Calculated properties

| crystal | space group | system | method | remark | result | expt. |
|---|---|---|---|---|---|---|
| WMoCuAl$_{5}$ | #123 | - | r2SCAN | - | C$_{33}$ 329.3 GPa; C$_{44}$ 118.1 GPa; VRH Poisson's ratio 0.214; isotropic aggregate V$_{P}$ 6.793 km s⁻¹; polycrystalline shear wave velocity 4.096 km s⁻¹; elastic Debye temperature θ$_{D}$ 553.2 K | - |
| AgCuSn$_{2}$ | #164 | - | SevenNet-0 (machine-learned potential) | - | enthalpy of formation 0.0 eV per atom | - |
| InGaAlN$_{3}$ | #156 | - | PET-MAD-S 1.6+D3(BJ) (machine-learned potential) | - | atomic volume 12 A^3/atom | - |
| KZnAs | #187 | - | SCAN | - | atomic volume 26 A^3/atom | KZnAs (P63/mmc): volume 26.43 Å³/atom (diffraction) |
| RuMo | #166 | - | r2SCAN | - | atomic volume 15 A^3/atom | - |
| CdCSe$_{3}$ | #167 | - | PBE | - | lowest optical phonon frequency at Γ (imaginary shown as negative) -50.11 cm-1 | - |
| CV$_{2}$ | #164 | - | PBEsol | - | electronic density of states near the Fermi level (within about 0.2 eV) 0.533 states/eV per atom; mean carrier speed at the Fermi energy 2.229 10⁵ m/s; orientationally averaged unscreened plasma frequency 2.476 eV; free-carrier plasma energy in the ab plane 2.436 eV; unscreened plasma frequency along c 2.554 eV; product of resistivity and electron mean free path, averaged over directions 23.57 10⁻¹⁶ Ω m² | - |
| B1 CsF | - | - | LDA | - | isotropic aggregate V$_{P}$ 3.111 km s⁻¹; polycrystalline shear wave velocity 1.519 km s⁻¹; elastic Debye temperature θ$_{D}$ 175.2 K | Debye temperature 245 K (from measurements near half the Debye temperature) |
| Ga$_{4}$SbP$_{3}$ | #215 | - | PBEsol | - | bulk modulus K 74 GPa | - |
| rock-salt SiC | Fm-3m | - | PBEsol | - | electronic density of states near the Fermi level (within about 0.2 eV) 0.136 states/eV per atom; energy relative to zinc blende 654.6 meV/atom | - |
| Sr$_{2}$CaN$_{2}$ | #139 | - | PET-OMAD-S (machine-learned potential) | - | atomic volume 22 A^3/atom | - |
| B$_{2}$PN | #115 | - | PBEsol | - | average lattice thermal conductivity at room temperature 117.0 W/m·K; lattice contribution to the thermal conductivity normal to the c axis at room temperature 118.4 W/m·K; direction-averaged lattice contribution to the thermal conductivity at room temperature with every element isotopically pure 124.0 W/m·K | - |
| AuInSn | #129 | - | SevenNet-0 (machine-learned potential) | - | bulk modulus K 48 GPa | - |
| full-Heusler YPd$_{2}$Pb | - | - | PBEsol | - | enthalpy of formation -0.7 eV per atom | - |
| cubic BAs | - | - | PET-OMAD-S (machine-learned potential) | - | isotropic shear modulus μ (Hill approximation) 107.7 GPa; VRH Young's modulus 254.7 GPa; C$_{11}$ 243.3 GPa; C$_{12}$ 78.90 GPa; C$_{44}$ 129.1 GPa; VRH Poisson's ratio 0.182 | shear modulus 128 GPa (zinc blende, single crystal, from measured elastic constants), Young's modulus 388 GPa (cubic, single crystal), C11 291 GPa (single crystal, 295 K, picosecond interferometry), C12 79.5 GPa (zinc blende, single crystal, from C11 and literature bulk modulus), C44 149 GPa (cubic, single crystal, 298 K), Poisson's ratio 0.22 (cubic) |
| antifluorite Li2S | Fm-3m | -3% uniaxial strain along [111], other dimensions held | PBE0@PBE | - | calculated lowest direct band-gap energy E$_{dir}$ 6.149 eV | - |
| cubic Laves phase SrRh$_{2}$ | - | - | PBEsol | - | lattice parameter a 7.629 Å; theoretical density 8.778 g/cm³; mean nearest-neighbour distance 2.853 Å | a = 7.695 Å (Cu2Mg type (C15), X-ray diffraction), density 8.605 g/cm³ (Cu2Mg type (C15)) |
| SnSi$_{3}$ | #156 | (0001)-plane biaxial strain: -2% | LAK | - | calculated lowest direct band-gap energy E$_{dir}$ 0.837 eV | - |
| perovskite CsCdF₃ | - | - | PBE | - | bulk modulus K 53 GPa | bulk modulus 63.31 GPa (cubic perovskite, 298 K, adiabatic, from single-crystal elastic constants, ultrasonic pulse) |
| RhIrAl$_{2}$ | #123 | at the lattice parameters of RhNiAl$_{2}$ | PBE | - | electronic density of states near the Fermi level (within about 0.2 eV) 0.254 states/eV per atom; mean carrier speed at the Fermi energy 4.649 10⁵ m/s | - |
| Ge$_{3}$Sn | #115 | - | revPBE | - | enthalpy of formation 0.0 eV per atom | - |
| HfSiC$_{2}$ | #156 | - | PBEsol | - | orientationally averaged effective hole mass (harmonic average) 0.922 m_e; isotropic shear modulus μ (Hill approximation) 62.58 GPa; VRH Young's modulus 167.5 GPa; C$_{11}$ 288.7 GPa; C$_{12}$ 103.0 GPa | - |
| ScCu$_{2}$Ga | #225 | at the lattice parameters of ScNi$_{2}$Ga | PBEsol | - | bulk modulus K 163 GPa | - |
| MoRuN | #129 | at the lattice parameters of TaRuN | r2SCAN | - | electronic density of states near the Fermi level (within about 0.2 eV) 0.840 states/eV per atom; orientationally averaged unscreened plasma frequency 5.168 eV; free-carrier plasma energy in the ab plane 5.993 eV; unscreened plasma frequency along c 2.882 eV; product of resistivity and electron mean free path, averaged over directions 7.621 10⁻¹⁶ Ω m²; (ρλ)_ab 5.886 10⁻¹⁶ Ω m² | - |
| O3-NaCoO$_{2}$ | - | under biaxial strain of +1% in the (0001) plane, other dimensions fixed | PBEsol | doubtful | orientationally averaged effective hole mass (harmonic average) 5.272 m_e | - |
| Sn$_{3}$Se$_{2}$Te | #164 | - | LDA | - | atomic volume 27 A^3/atom | - |
| zinc-blende BP | - | uniaxially strained by -0.5% along [111] | PBEsol | - | atomic volume 12 A^3/atom | unstrained BP (F-43m): volume 11.68 Å³/atom (diffraction) |
| RuCu | #187 | - | r2SCAN | - | atomic volume 13 A^3/atom | - |
| AgNi | #164 | at the lattice parameters of RuNi | LDA | doubtful | magnetic moment 0.2 μB/atom | - |
| antifluorite Na2Se | Fm-3m | - | PBEsol | - | lowest optical phonon frequency at Γ (imaginary shown as negative) 157.7 cm-1; average lattice thermal conductivity at room temperature 4.169 W/m·K; direction-averaged lattice contribution to the thermal conductivity at room temperature with every element isotopically pure 4.214 W/m·K | - |
| ScAlN$_{2}$ | #160 | - | PET-OMat-S (machine-learned potential) | - | average lattice thermal conductivity at room temperature 72.77 W/m·K; lattice contribution to the thermal conductivity normal to the c axis at room temperature 82.93 W/m·K; κ$_{L}$ along the c axis at room temperature 52.45 W/m·K; direction-averaged lattice contribution to the thermal conductivity at room temperature with every element isotopically pure 72.83 W/m·K | - |
| BAl$_{2}$AsSb$_{2}$ | #119 | - | PBEsol | doubtful: the gap is so narrow that the bands may be crossed or inverted | calculated lowest direct band-gap energy E$_{dir}$ 0.043 eV | - |